Computed values

According to HSE06, AlZnSbTe in Pca2_1, #29 has a calculated bandgap energy of 2.00 eV. At the HSE06+D3 level, Bi4O4Se3 in Amm2, #38 shows a calculated bandgap energy of 1.35 eV. At the r2SCAN+rVV10 level, In2Ag2Te3S in C2, #5 shows a calculated bandgap energy of 0.60 eV. According to r2SCAN, LiIrF6 in R-3 has a calculated bandgap energy of 0.38 eV. At the HSE06 level, magnesium cyanamide in R-3m, #166 shows a calculated bandgap energy of 5.08 eV. At the r2SCAN+rVV10 level, Ag2BaSiS4 in I222, #23 shows a calculated bandgap energy of 1.31 eV. Experimentally, Ag2BaSiS4 (I-42m) has a band gap of 2.2 eV (powder, diffuse reflectance). According to r2SCAN+rVV10, face-centered cubic platinum has a calculated bandgap energy of 0.00 eV. Measurements on Pt (Fm-3m) find a band gap of 0 eV (a metal, no gap). According to r2SCAN, Ti8CN7 in Fm-3m, #225 has a calculated bandgap energy of 0.00 eV. At the r2SCAN level, Mn3Zn11 in Cmmm shows a calculated bandgap energy of 0.00 eV. At the r2SCAN+rVV10 level, ThBa2S4 in Pbam, #55 shows a calculated bandgap energy of 2.79 eV. According to HSE06, In2Zn3Te6 in R3, #146 has a calculated bandgap energy of 1.57 eV. At the r2SCAN level, Ca2LaN in I4/mmm shows a calculated bandgap energy of 0.00 eV. According to r2SCAN+rVV10, Bi2Te3-type diindium tritelluride in R-3m, #166 has a calculated bandgap energy of 0.00 eV. In experiments on In2Te3 (α, F-43m), the band gap is 1.1 eV (298 K). At the HSE06 level, ErBO3 in C2/c (remark: 4f levels left out) shows a calculated bandgap energy of 7.42 eV. According to r2SCAN, InZn in P6_3/mmc, #194 has a calculated bandgap energy of 0.00 eV. At the DD-RSH-CAM with spin-orbit coupling level, rutile germania shows a calculated bandgap energy of 5.13 eV. Measurements on GeO2 (P42/mnm) find a band gap of 4.68 eV (rutile, 10 K, optical absorption). According to r2SCAN, Ga4SrO7 in C2/c, #15 has a calculated bandgap energy of 3.21 eV. According to r2SCAN, Zr3MnOs2 in P-3m1 has a calculated bandgap energy of 0.00 eV. At the HSE06 level, Hf4Ca3SrO12 in Pm, #6 shows a calculated bandgap energy of 6.07 eV. According to r2SCAN+rVV10, Zr2NiAs2 in P63/mmc has a calculated bandgap energy of 0.00 eV. According to HSE06, apatite-type calcium arsenate fluoride has a calculated bandgap energy of 6.22 eV. At the GW (G₀W₀@r2SCAN) level, MgSnP2 in I-42d (start: r²SCAN) shows a calculated bandgap energy of 2.29 eV. According to r2SCANh, BGO in I-43d, #220 has a calculated bandgap energy of 4.97 eV. As measured, Bi4Ge3O12 (I-43d) has a band gap of 4.1 eV (eulytite, 298 K, approximate value). At the HSE06 level, In2Sc2Rb2O7 in P-31m, #162 shows a calculated bandgap energy of 4.21 eV.